compound & space group & method & remark & average volume per atom [Å³ per atom] & experiment \\
\hline
VW$_3$Rh$_8$ & C2/m & r2SCAN & - & 14.2 & - \\
HfZrCoSi$_2$ & C2/m & PBEsol & - & 15.5 & - \\
NiAg6Zn & P4/mmm & PBEsol & - & 15.5 & - \\
TaSSe & R3m & r²SCAN+D3(BJ) & - & 20.8 & - \\
Nb2Rh2InSb & I-42d & PET-OMAD-S (machine-learned potential) & - & 19.1 & - \\
Au$_4$Ag$_2$CdSn$_2$ & Cm & r2SCAN & - & 19.9 & - \\
Fe$_2$Pd$_4$Se$_3$S & Cm & PET-OMat-S (machine-learned potential) & - & 15.8 & - \\
Ce$_2$In & P6$_3$/mmc & SevenNet-l3i5 (machine-learned potential) & - & 29.4 & - \\
Sr$_3$CaHf$_4$Sb$_8$ & R$\bar{3}$m & PET-OMat-S (machine-learned potential) & - & 29.7 & - \\
Mg$_2$Cu & Fddd & r2SCAN & - & 17.7 & volume = 18.22 Å³/atom (diffraction) \\
Ag$_6$AsPO$_8$ & R3 & PBEsol & - & 13.8 & - \\
CaTaNi$_4$Pd$_2$ & P$\bar{4}$m2 & r2SCAN & - & 14.0 & - \\
PbGeSi$_{14}$C$_4$ & P1 & PBEsol & doubtful: it relaxed to a cell whose proportions differ from the given one's by over 8% & 16.6 & - \\
Ta$_3$VS$_{10}$ & Pm & HSE06+D3 & - & 28.1 & - \\
Y6SiTe3Se2 & C2/m & r2SCAN & - & 26.9 & - \\
Sc$_2$TaNbO$_8$ & Immm & MACE-MPA-0 (machine-learned potential) & - & 12.2 & - \\
Hf$_5$CN$_4$ & I4/mmm & PET-OMAD-S (machine-learned potential) & - & 11.5 & - \\
Tl2HgSnTe4 & I-42m & PBEsol & - & 31.2 & volume = 31.54 Å³/atom (175 K, diffraction) \\
AlGeO$_3$ & P$\bar{3}$1m & r2SCAN & - & 11.7 & - \\
Ba3FeTaNbO9 & P3m1 & PBEsol & - & 13.4 & - \\
Fr4HfTe4 & I-42m & PET-MAD-S 1.6+D3(BJ) (machine-learned potential) & - & 51.2 & - \\
Ag$_2$SiSe$_3$ & Cm & PBEsol & - & 24.0 & - \\
Zr$_2$Ru$_3$PdSi$_3$ & Amm2 & MACE-MPA-0 (machine-learned potential) & - & 15.4 & - \\
Pb6Te3Se2S & Pmm2 & r2SCAN & - & 31.9 & - \\